Calculated properties

- Cs2AgTaSe4 [Fddd]: DFT-HSE06 heat of formation -1.11 eV atom⁻¹
- K₂MoO₂S₂ [#15]: SevenNet-l3i5 (machine-learned potential) (remark: without LO-TO splitting) highest phonon wavenumber at q = 0 (without LO–TO splitting) 828 cm-1
- Mo₂ReSSe₅ [#8], -2.4% biaxial strain in the (001) plane: rVV10 N(E) within ~0.2 eV of EF 0.439 states/eV per atom, mean in-plane normal stress in the tension-positive convention -3.816 GPa
- kesterite Ag₂ZnSiS₄: DFT-PBEsol Debye temperature from elastic constants 266.8 K
- Fe₆AlGe [#123]: PET-OMat-S (machine-learned potential) lowest zone-center optical phonon frequency (negative if imaginary) 150.2 cm-1
- CoPtCu₁₀ [#12]: DFT-HSE06 heat of formation -0.07 eV atom⁻¹
- Mg₂InSc₃Cu₆ [#71]: DFT-HSE06 N(E) within ~0.4 eV of EF 0.467 states/eV per atom, ΔE_mix vs. Fm-3m MgScCu₂ and Fm-3m InScCu₂ 3.614 meV per atom
- CoAs [Pnma]: HISS+SOC calculated band-gap energy 0.00 eV [experiment: band gap = 0 eV (metallic, no gap)]
- AuCu [#51]: DFT (LDA) N(E) within ~0.4 eV of EF 0.319 states/eV per atom
- FeGa [#221]: mTASK magnetization M 1.25 μ_B/atom
- YLuAgO₂ [#107]: MACE-MPA-0 (machine-learned potential) heat of formation -2.52 eV atom⁻¹
- KRhF₆ [#148], at 15 GPa: DFT-r2SCAN dilatation ΔV/V -24.16 %
- Ga4Bi2AsSb [P3m1]: DFT-r2SCAN (remark: without LO-TO splitting) highest phonon wavenumber at q = 0 (without LO–TO splitting) 240 cm-1
- Cs₂SeN₂ [#166]: DFT-r2SCAN electron effective mass m* 1.14 mₑ
- FrKI₂ [#166], +1.5% biaxial strain in the (0001) plane: DFT-HSE06 calculated smallest valence-to-conduction band gap at the same k-point 4.526 eV
- HfTi₂AlB [#123], on the lattice of HfTi2InB: PBEsol+DMFT maximum long-time d-shell magnetic moment in the paramagnetic phase 0.140 Bohr magnetons, maximum instantaneous local moment of a d shell 1.596 Bohr magnetons, QP mass enhancement 1.163
- K₂S₂O₅ [#11], -1.5% biaxial strain in the (001) plane: DFT-PBEsol calculated band-gap energy 3.36 eV
- Ti2FeCoAl8 [I4/mmm]: DFT-r2SCAN compression modulus 124 GPa
- BaSn₂I₆ [#166]: TASK calculated smallest valence-to-conduction band gap at the same k-point 2.951 eV
- Ga₆N₂P₃As [#156]: DFT-HSE06 calculated band-gap energy 0.00 eV
- LiLuSeTe [#156]: PET-MAD-S 1.6 (machine-learned potential) C44 3.39 GPa, Poisson's ratio νH in the Hill approximation 0.355
- Hf₃Zn₂In [#123]: DFT-PBEsol bulk resistivity × MFP, basal plane 9.551 10⁻¹⁶ Ω m², ρ0λ along c 23.65 10⁻¹⁶ Ω m², Poisson's ratio νH in the Hill approximation 0.304, longitudinal sound speed in the polycrystalline material 3.965 km s⁻¹, speed of sound (shear waves, polycrystal) 2.104 km s⁻¹, Debye temperature from elastic constants 264.9 K
- RuB [P-6m2], -2% biaxial strain in the (10-10) plane: AM05 N(E) within ~0.2 eV of EF 0.286 states/eV per atom, average electron speed at the Fermi level 6.559 10⁵ m/s, strain energy 19.07 meV per atom, mean in-plane normal stress in the tension-positive convention -15.60 GPa
- HfMoB₄ [#191]: DFT-PBEsol calculated band-gap energy 0.00 eV
- Ba2PbGeO6 [P21]: DFT-r2SCAN directional harmonic mean hole mass ⟨1/mh*⟩⁻¹ 3.951 mₑ, polycrystalline shear modulus in the Voigt-Reuss-Hill approximation 25.36 GPa, polycrystalline Young's modulus (Hill) 66.07 GPa, Poisson's ratio νH in the Hill approximation 0.302, longitudinal sound speed in the polycrystalline material 3.900 km s⁻¹
- InAl2NP2 [Imm2], at 4 GPa: DFT-r2SCAN (remark: without LO-TO splitting) highest phonon wavenumber at q = 0 (without LO–TO splitting) 752 cm-1
- MoRuIrO6 [P3m1], -1% biaxial strain in the (0001) plane: PBEsol+DMFT maximum long-time d-shell magnetic moment in the paramagnetic phase 1.818 Bohr magnetons, maximum instantaneous local moment of a d shell 2.161 Bohr magnetons
- Ba₂TeO [#123]: OFR2 volume per atom 33.6 Å³/atom [experiment: Ba2TeO (P4/nmm): volume = 31.49 Å³/atom (200 K, diffraction)]
- BiGaSeTe₂ [#166]: r²SCAN+rVV10 heat of formation -0.29 eV atom⁻¹
- ordered PbSnSe₀.₅S₀.₅Te [#6]: DFT-r2SCAN (remark: doubtful) directional harmonic mean hole mass ⟨1/mh*⟩⁻¹ 0.108 mₑ
- W3CuAl2 [P2/m]: DFT-HSE06 N(E) within ~0.2 eV of EF 0.434 states/eV per atom
- Mg₃Zn₃GeSe₈ [#12]: AM05 N(E) within ~0.4 eV of EF 0.293 states/eV per atom